Relaxed structures from a DFT study of Au on Si's site in SiC (F-43m)

They can include metastable forms and reference structures, such as a clean host or a free molecule. Learned potentials proposed many of the starting structures, and made any amorphous part.

A periodic cell (AuC36Si35, charge +1, net moment 4 μB), relaxed in HSE06 with forces of up to 0.23 eV/Å left:
72
Lattice="0 -4.3567 8.7134 8.7134 0 4.3567 -4.3567 8.7134 0" pbc="T T T"
C -1.085 3.271 1.092
C 1.232 1.225 1.224
Si 2.214 -0.003 2.207
Si 0.002 2.201 2.2
Si -2.177 4.353 2.18
Si 0.001 6.527 2.176
C 1.098 -1.085 3.27
C -1.084 1.1 3.26
C 3.296 1.097 3.292
C 1.101 3.292 3.28
C -1.084 5.448 3.267
C 3.256 5.444 3.272
C 1.086 7.626 3.265
Si 0.004 0.008 4.34
Si 2.155 6.509 4.347
Si 4.372 0 4.367
Si 2.19 2.182 4.359
Si 6.51 2.205 4.362
Si 0.004 4.351 4.354
Si 4.35 4.37 4.36
Si -2.172 6.53 4.354
C 3.272 -1.084 5.445
C 1.096 1.096 5.438
C -1.07 3.262 5.424
C -3.263 5.448 5.441
C 1.074 5.436 5.449
C 5.451 1.097 5.456
C 3.268 3.281 5.45
C 5.45 5.448 5.453
C 3.134 7.49 5.579
Si 0.005 -2.156 6.505
Si 2.182 -0.001 6.53
Si 0.002 2.166 6.531
Si 4.357 2.182 6.537
Si -2.157 4.351 6.507
Si 2.176 4.353 6.542
Si -0.002 6.529 6.532
Si 6.514 0.003 6.558
Si 4.364 6.51 6.564
C -3.134 3.129 7.49
C 1.097 -1.089 7.617
C 5.424 -1.09 7.635
C -1.068 1.069 7.621
C 3.264 1.1 7.619
C 1.081 3.269 7.621
C 5.45 3.271 7.631
C -1.098 5.449 7.612
C 3.267 5.429 7.649
Au 0.005 -4.354 8.713
Si 2.205 -2.159 8.705
Si 6.527 -2.18 8.71
Si 0.01 -0.016 8.712
Si 4.353 0 8.707
Si -2.151 2.148 8.721
Si 2.172 2.173 8.709
Si 6.537 2.17 8.71
Si 4.355 4.342 8.726
Si -0.014 4.357 8.7
C 5.418 -3.26 9.78
C 3.28 -1.063 9.803
C 7.627 -1.066 9.775
C 1.088 1.089 9.799
C 5.447 1.08 9.783
C -1.085 3.27 9.801
C 3.26 3.261 9.805
Si 4.356 -2.172 10.893
Si 2.184 0.003 10.892
Si 6.536 -0.001 10.882
Si 4.344 2.146 10.872
Si 2.148 4.354 10.865
C 7.487 -3.13 11.844
C 5.431 -1.059 11.98

A periodic cell (AuC36Si35, charge +1, net moment 4 μB), relaxed in DD-RSH-CAM with forces of up to 0.24 eV/Å left:
72
Lattice="0 -4.3567 8.7134 8.7134 0 4.3567 -4.3567 8.7134 0" pbc="T T T"
C -1.085 3.271 1.091
C 1.239 1.231 1.231
Si 2.215 -0.003 2.208
Si 0.002 2.201 2.2
Si -2.177 4.352 2.18
Si 0.001 6.527 2.176
C 1.098 -1.085 3.27
C -1.084 1.1 3.259
C 3.297 1.097 3.293
C 1.101 3.293 3.281
C -1.084 5.449 3.267
C 3.256 5.444 3.273
C 1.086 7.627 3.265
Si 0.004 0.009 4.34
Si 2.155 6.509 4.346
Si 4.372 -0.001 4.367
Si 2.19 2.182 4.359
Si 6.51 2.205 4.362
Si 0.004 4.351 4.354
Si 4.349 4.371 4.36
Si -2.172 6.53 4.354
C 3.272 -1.084 5.445
C 1.096 1.096 5.438
C -1.07 3.262 5.423
C -3.264 5.448 5.441
C 1.074 5.436 5.449
C 5.451 1.097 5.456
C 3.269 3.281 5.451
C 5.45 5.449 5.453
C 3.128 7.483 5.585
Si 0.005 -2.155 6.504
Si 2.182 -0.001 6.53
Si 0.002 2.166 6.531
Si 4.357 2.182 6.537
Si -2.157 4.351 6.506
Si 2.176 4.353 6.543
Si -0.002 6.529 6.532
Si 6.514 0.002 6.558
Si 4.364 6.509 6.565
C -3.128 3.122 7.484
C 1.097 -1.089 7.617
C 5.423 -1.09 7.635
C -1.068 1.069 7.621
C 3.265 1.1 7.619
C 1.081 3.27 7.621
C 5.45 3.271 7.631
C -1.099 5.448 7.612
C 3.267 5.429 7.649
Au 0.005 -4.353 8.713
Si 2.206 -2.159 8.705
Si 6.527 -2.18 8.71
Si 0.01 -0.016 8.712
Si 4.353 0 8.707
Si -2.15 2.148 8.721
Si 2.172 2.173 8.709
Si 6.537 2.17 8.71
Si 4.355 4.341 8.726
Si -0.014 4.357 8.7
C 5.417 -3.26 9.78
C 3.281 -1.062 9.803
C 7.627 -1.066 9.775
C 1.088 1.09 9.799
C 5.447 1.08 9.782
C -1.085 3.271 9.801
C 3.26 3.261 9.805
Si 4.356 -2.171 10.894
Si 2.184 0.003 10.892
Si 6.536 -0.001 10.882
Si 4.344 2.145 10.872
Si 2.147 4.354 10.865
C 7.48 -3.124 11.837
C 5.43 -1.058 11.98
